DFT results

Compound  Symmetry  System  Functional  Remark  E_vac − E_CBM [eV]  experimental value
strontium cadmium tin hydride SrCdSnH2  P3m1  (11-20) surface plane, 7.1 Å thick layer  HSE06  -  3.5  -
W2MoS4Se2  Cm  sheet, 2 layers  PBE+D3(BJ)  doubtful  3.9  -
hafnium zirconium selenide HfZr2Se6  R-3  two-dimensional crystal, number of layers: 2  r2SCAN+D3(BJ)  -  5.1  -
In5P3Bi2 (100)  I-4m2  8.8 Å thick layer  revPBE  -  3.8  -
magnesium sulfide MgS  P6_3mc  (10-10) surface plane, 3.5 Å thick layer  PBEsol  -  2.7  -
TaSiC2 (10-10)  P6_3mc  5.5 Å thick layer  PBEsol  -  5.0  -
In3NP2 (11-20)  P3m1  3.9 Å thick layer  PBEsol  -  3.9  -
Sb2Se3  Pnma  two-dimensional crystal, 1-layer  LDA  -  4.5  Sb2Se3 (Pnma): electron affinity = 4.15 eV
InSe  R3m  sheet, 2 layers  LDA  -  4.7  InSe (layered, R3m): electron affinity = 4.45 eV (few layers)
CdHgSSe  P3m1  (11-20) surface, 4.2 Å film  LDA  -  4.0  -
calcium chromium oxide CaCrO4  I4_1/amd  (110) surface plane, 7.8 Å thick layer  PBE  doubtful  5.2  -
zincblende GaP (110)  -  5.8 Å thick layer  HSE06@PBE  -  4.8  electron affinity = 3.45 eV (single crystal, (110) face, cleaved surface, approximate preliminary value, photoemission)